Computed values

SevenNet-0 (machine-learned potential) predicts that orthorhombic HgSnSeTe in Ima2, no. 46 (remark: without LO-TO splitting) has a highest phonon wavenumber at q = 0 (without LO–TO splitting) of 149 cm-1.
MACE-MPA-0 (machine-learned potential) predicts that tetragonal ordered Ge0.25Si0.75 in P-4m2, no. 115 (+1.5% equibiaxial strain in (100)) (remark: without LO-TO splitting) has a highest phonon wavenumber at q = 0 (without LO–TO splitting) of 387 cm-1. Experimentally, Ge0.25Si0.75 (diamond-type random alloy, Fd-3m) has a highest zone-centre phonon of 502 cm⁻¹ (film, 300 K, Raman scattering).